{"formula": "Y3GeO7", "sg": "C2221", "case": "(121) surface", "xc": "DFT (r2SCAN)", "remark": "may be polar", "surface energy [J/m²]": 0.96}
{"formula": "HoScO₃", "sg": "Pnma, orthorhombic", "xc": "hybrid DFT (HSE06)", "remark": "4f levels left out", "calculated least direct gap [eV]": 6.40, "calculated band gap with spin-orbit coupling [eV]": 6.38, "experiment": "HoScO3 (Pnma): band gap = 5.95 eV (film, ellipsometry)"}
{"formula": "CuSbS3", "sg": "R-3", "xc": "TASK", "calculated excess of the least direct gap over the band gap in TASK [eV]": 0.00}
{"formula": "MgZn₂S₃", "sg": "Cc, monoclinic", "xc": "DFT (r2SCAN)", "volume [Å³ per atom]": 20.6}
{"formula": "Ti₄Zn₂O", "sg": "C2/m, monoclinic", "xc": "DFT (r2SCAN)", "density [g/cm³]": 5.67, "energy above competing phases [meV/atom]": 41, "cohesive energy [eV/atom]": 4.46, "states at Fermi level [per eV per atom]": 0.74}
{"formula": "ordered Sr₀.₈Ca₀.₂O", "sg": "I4/m, tetragonal", "case": "wavelength: 266, thickness: 2000, diameter: 50, bias: 3, gap: HSE06, bands: semilocal", "xc": "HSE06, with r2SCAN's spin-orbit correction", "calculated band gap in the photodiode [eV]": 4.87}
{"formula": "CdZnGe₂P₄", "sg": "I4̄, tetragonal", "xc": "hybrid DFT (HSE06)", "calculated band gap [eV]": 1.87}
{"formula": "PbBiO2Cl", "sg": "Cmcm", "xc": "r2SCAN+rVV10", "formation energy [eV per atom]": -1.49}
{"formula": "Mg5Te4S", "sg": "I-4m2", "xc": "HSEsol", "formation energy [eV per atom]": -1.10}
{"formula": "Ca₂AlF₇(0 1 0) surface", "sg": "Pnma, orthorhombic", "xc": "DFT (r2SCAN)", "surface energy [J/m²]": 0.44}
{"formula": "Ba₄Fe₂S₄I₅", "sg": "I4/m, tetragonal", "xc": "DFT (r2SCAN)", "volume [Å³ per atom]": 33.4, "experiment": "volume = 32.34 Å³/atom (153 K, diffraction)"}
{"formula": "Al2SeS2", "sg": "I41md", "xc": "r2SCAN+rVV10", "density [g/cm³]": 2.72, "energy above competing phases [meV/atom]": 20, "cohesive energy [eV/atom]": 4.42}